First-principles data

Compound & Space group & Theory & Atomic volume [Å^3/atom] & observed \\
\hline
monoclinic La2CuTiO6 & P21/c, no. 14 & r2SCAN+U & 12.3 & - \\
triclinic AsS2 & P-1, no. 2 & r2SCAN+rVV10 & 24.2 & - \\
orthorhombic Mg5ZrPd6 & Immm, no. 71 & DFT (r2SCAN) & 16.3 & - \\
hexagonal SrHgCd & P-6m2, no. 187 & DFT (r2SCAN) & 29.0 & - \\
orthorhombic C4H9NO3 & P212121, no. 19 & r2SCAN+rVV10 & 8.1 & volume 7.80 Å³/atom (12 K, diffraction) \\
Ca2Si9B36C & Cm & DFT (r2SCAN) & 10.1 & - \\
TiTaAuC & R3m & DFT (r2SCAN) & 14.3 & - \\
monoclinic Li2Y2US6 & C2/m, no. 12 & DFT (r2SCAN) & 22.8 & - \\
Y4PtSn8 & Pmm2 & DFT (r2SCAN) & 25.6 & - \\
CaRuIr2Ga4 & R-3m & DFT (r2SCAN) & 16.7 & - \\
monoclinic Fe5(PO4)2(P2O7)2 & P21, no. 4 & r2SCAN+U & 12.9 & - \\
triclinic VO(SeO3)·H2O & P-1, no. 2 & r2SCAN+U+rVV10 & 10.7 & - \\
tetragonal Sr2Au4Ga3Ge & P-4m2, no. 115 & DFT (r2SCAN) & 21.4 & - \\
hexagonal ScIr3B4 & P63/m, no. 176 & DFT (r2SCAN) & 10.8 & volume 10.69 Å³/atom (diffraction) \\
orthorhombic Y5Ge6 & Cmmm, no. 65 & DFT (r2SCAN) & 22.3 & - \\
orthorhombic Nb6VW5 & Immm, no. 71 & DFT (r2SCAN) & 16.7 & - \\